[GGA-PBE] Sr2SnTiO6 (space group P4mm), on the lattice of Ba2SnTiO6: mean high-frequency relative permittivity = 4.751, n∞ (orientational average) = 2.180, birefringence n∥ − n⊥ relative to the optic axis = -0.079
[GGA-PBE] Ca2ZnN2 (space group I4/mmm), +2.4% uniaxial strain along [110], other dimensions held (remark: doubtful): mean high-frequency relative permittivity = 6.276, n∞ (orientational average) = 2.505
[LDA] barium dihydride (space group Fm-3m): mean high-frequency relative permittivity = 4.036
[LDA] 3C-carborundum (space group F-43m), -1% biaxial strain in the (111) plane: mean high-frequency relative permittivity = 6.927, n∞ (orientational average) = 2.632, birefringence n∥ − n⊥ relative to the optic axis = 0.017 [lab value: unstrained SiC (3C, F-43m): electronic permittivity 6.52; unstrained SiC (cubic, F-43m): refractive index 2.65 (at 589 nm); unstrained SiC (hexagonal (synthetic moissanite), P63mc): size of the birefringence 0.043 (single crystal, at 589 nm)]
[GGA-PBE] rock-salt potassium iodide: mean high-frequency relative permittivity = 2.810, n∞ (orientational average) = 1.676, birefringence n∥ − n⊥ relative to the optic axis = 0.000 [lab value: electronic permittivity 2.69 (NaCl type), refractive index 1.673 (at 500 nm)]
[GGA-PBEsol] zinc-blende gallium mononitride: mean high-frequency relative permittivity = 5.995, n∞ (orientational average) = 2.449, birefringence n∥ − n⊥ relative to the optic axis = 0.000 [lab value: electronic permittivity 5.35 (zinc blende, single crystal, 300 K), refractive index 2.3 (sphalerite, 298 K, average between LO phonon and gap (n infinity))]
[GGA-PBE] MgPbSSe (space group R3m), -2.4% biaxial strain in the (11-20) plane, other dimensions held (remark: doubtful): mean high-frequency relative permittivity = 9.862, n∞ (orientational average) = 3.140
[r²SCAN] VCoSi (space group F-43m), +3% biaxial strain in the (001) plane (remark: doubtful): mean high-frequency relative permittivity = 25.44, n∞ (orientational average) = 5.044
[GGA-PBEsol] YGaN2 (space group R-3m), on the lattice of YInN2 (remark: doubtful): mean high-frequency relative permittivity = 10.26, n∞ (orientational average) = 3.203
[GGA-PBE] InAlO3 (space group P6_3/mmc): mean high-frequency relative permittivity = 3.943, n∞ (orientational average) = 1.986, birefringence n∥ − n⊥ relative to the optic axis = -0.066
[GGA-PBE] GaAl2PAs2 (space group P3m1), +0.75% biaxial strain in the (0001) plane (remark: doubtful): mean high-frequency relative permittivity = 10.34
[r²SCAN] rock-salt strontium monotelluride (space group Fm-3m), -1.2% biaxial strain in the (111) plane: mean high-frequency relative permittivity = 5.495, n∞ (orientational average) = 2.344, birefringence n∥ − n⊥ relative to the optic axis = 0.008 [lab value: unstrained SrTe (Fm-3m): refractive index 2.41 (at 589 nm)]
[GGA-PBEsol] zirconium disulphide (space group Pca2_1), +1.5% uniaxial strain along [100], other dimensions held (remark: doubtful): mean high-frequency relative permittivity = 13.35, n∞ (orientational average) = 3.654 [lab value: unstrained ZrS2 (CdI2 type, P-3m1): electronic permittivity 9.23 (in the basal plane, 298 K, infrared reflectance); unstrained ZrS2 (P-3m1): refractive index 1.74 (along c)]
[GGA-PBEsol] ordered Al0.5Ga0.5As (space group P3m1), on the lattice of AlGaP2 (remark: doubtful): mean high-frequency relative permittivity = 10.45, n∞ (orientational average) = 3.233
[r2SCAN+D3(BJ)] cubic spinel trigermanium tetranitride: mean high-frequency relative permittivity = 6.356, n∞ (orientational average) = 2.521, birefringence n∥ − n⊥ relative to the optic axis = 0.000 [lab value: refractive index 2.4 (Brillouin scattering combined with laser ultrasonics)]
[GGA-PBEsol] GeSnO4 (space group P-4m2) (remark: doubtful): mean high-frequency relative permittivity = 6.007